Computed values

When rutile tin dioxide in P4_2/mnm (pressure: 4 GPa) is calculated with GGA-PBEsol, the atomic volume is 12 Å^3/atom. When SnO2 (P42/mnm) at ambient pressure is measured, the volume is 11.91 Å³/atom (diffraction).

When hexagonal lanthanum oxide in P-3m1 ((11-20) in-plane biaxial strain of -1.5%) is calculated with GGA-PBEsol, the atomic volume is 16 Å^3/atom. As measured, unstrained La2O3 (Ia-3) has a volume of 18.62 Å³/atom (diffraction).

We ran DFT-LDA on Ag2PdP2O7 in C2/c (+2% biaxial strain in the (010) plane, other dimensions held) (remark: doubtful: a control may not isolate what it is meant to, or may not be quite as described) and found that its theoretical E_g^dir is 1.150 eV.

When tetragonal Pd8In2Se in P4/mmm is calculated with optB88-vdW, the average DOS within approximately ±0.4 eV of the Fermi level is 0.345 states/eV per atom.

We ran PET-OMat-S (machine-learned potential) on CdHgAsCl in P3m1 and found that its atomic volume is 32 Å^3/atom.

We ran PBE+D3(BJ) on trigonal ordered NbMoS2.5Se1.5 in P3m1 ((0001) in-plane biaxial strain of +1.6%) and found that its E_strain is 6.516 meV/atom and its mean in-plane normal stress in the tension-positive convention is 3.588 GPa.

We ran GFN1-xTB (tight binding) on TiO2 in P3221 and found that its atomic volume is 17 Å^3/atom. As measured, TiO2 (P42/mnm) has a volume of 10.41 Å³/atom (diffraction).

When monoclinic aluminum chloride in C2/m ((001) in-plane biaxial strain of +1%) is calculated with revPBE+D3(BJ), the atomic volume is 22 Å^3/atom. Experiment gives unstrained AlCl3 (C2/m) a volume of 22.09 Å³/atom (diffraction).

When orthorhombic Pb2ZnSe2Te in Immm is calculated with MACE-MPA-0 (machine-learned potential), the heat of formation is -0.4 eV per atom.

When MoCo2Si6 in P-3m1 (at 5 GPa) is calculated with GGA-PBE, the average DOS within approximately ±0.2 eV of the Fermi level is 0.358 states/eV per atom.

When κ-AlCo3C in Pm-3m is calculated with GGA-PBE, the atomic volume is 10 Å^3/atom.

When Co2CuPtAl4 in P1 is calculated with r²SCAN, the a-axis length is 4.668 angstrom, the b-axis lattice constant is 4.681 angstrom, the c-axis lattice parameter is 4.689 angstrom, the ρ is 7.851 g/cm^3, the mean nearest-neighbour distance is 2.409 angstrom and the shortest Pt nearest-neighbour distance is 2.483 angstrom.

We ran vdW-DF on trigonal Zr2CrCN2 in P-3m1 and found that its average DOS within approximately ±0.2 eV of the Fermi level is 0.269 states/eV per atom, its spin polarization near the Fermi level is -29.39 % and its largest atomic spin magnetic moment is 2.362 μB.

We ran DFT-LDA on trigonal GST-147 and found that its atomic volume is 30 Å^3/atom.

We ran r²SCAN on monoclinic Ta2W3CrC6 in Cm and found that its theoretical E_gap is 0.0 eV.

We ran r2SCAN+rVV10 on tetragonal MgNiH2 in P4/mmm ((001) in-plane biaxial strain of +2%) and found that its theoretical E_gap is 0.0 eV.

When orthorhombic In6P2AsSb3 in Pmm2 is calculated with PET-OMAD-S (machine-learned potential), the lowest optical phonon frequency at Γ (imaginary shown as negative) is 31.71 cm-1.

We ran PET-MAD-S 1.6+D3(BJ) (machine-learned potential) on rhombohedral BiSbSTe2 in R3m ((0001) in-plane biaxial strain of -1%) and found that its E_strain is 1.372 meV/atom and its mean in-plane normal stress in the tension-positive convention is -0.760 GPa.

We ran GGA-PBE on orthorhombic Zr3GeO8 in Cmmm and found that its atomic volume is 12 Å^3/atom. Measurements on Zr3GeO8 (I-42m) find a volume of 10.91 Å³/atom (diffraction).

We ran DFT-LDA on Mg2HfO4 in Imma and found that its theoretical E_g^dir is 4.298 eV.

We ran PET-OMat-S (machine-learned potential) on orthorhombic RuRhCo6 in Pmm2 (strained +3.6% in shear between [010] and [001]) and found that its E_strain is 4.424 meV/atom and its shear component of the stress tensor is 3.283 GPa.

When TiZr2NbSi4 in Pmmm (+1.2% biaxial strain in the (001) plane) is calculated with GGA-PBE, the theoretical E_gap is 0.0 eV.

When monoclinic In3Sb3P4As2 in Cm is calculated with GGA-PBE, the average distance from the Sb site to its 4 nearest neighbors is 2.669 angstrom.

We ran HSE06@PBE on tetragonal ordered Ga0.75Al0.25P in P-4m2 and found that its theoretical E_g^dir is 2.334 eV.